| Compound | Symmetry | expt. | Functional | Result |
|---|---|---|---|---|
| KAg$_3$F$_4$ | Pm-3m | - | HSE06 | calculated minimum direct band gap 3.34 eV |
| V$_2$O$_5$ | Fdd2 | V2O5 (Pmmn): smallest direct gap = 2.3 eV (powder, diffuse reflectance) | r²SCAN+U | calculated minimum direct band gap 3.10 eV |
| TlCd$_2$GaTe$_4$ | Ama2 | - | HSE06 | calculated minimum direct band gap 2.26 eV |
| BaPb2F6 | P-62m | - | HSEsol | calculated minimum direct band gap 4.61 eV; calculated band-gap energy (incl. SOC) 3.98 eV; density 7.72 g/cm^3; energy relative to the most stable decomposition products 41 meV per atom |
| AgAuBr$_4$ | C2/c | - | HSE06 | calculated minimum direct band gap 1.48 eV |
| YbBrF | P4/nmm | - | HSE06 | calculated minimum direct band gap 3.23 eV |
| NaCuSe | P4/nmm | - | HSE06 | calculated minimum direct band gap 1.24 eV |
| K$_2$SeBr$_6$ | Fm-3m | - | HSE06 | calculated minimum direct band gap 2.70 eV |
| Mg$_3$TeS$_2$ | Cmc2$_1$ | - | HSE06 | calculated minimum direct band gap 3.77 eV |
| AgZnBS$_3$ | C222$_1$ | - | r²SCANh | calculated minimum direct band gap 3.38 eV; density 4.50 g/cm^3; energy relative to the most stable decomposition products 42 meV per atom |
| HfWO$_5$ | P4/nmm | - | HSE06 | calculated minimum direct band gap 4.08 eV; density 7.06 g/cm^3; energy relative to the most stable decomposition products 83 meV per atom |
| Ag2HgSnS4 | P-42c | Ag2HgSnS4 (wurtzite-stannite, Pmn21): band gap = 1.32 eV | HSE06 | calculated minimum direct band gap 1.03 eV |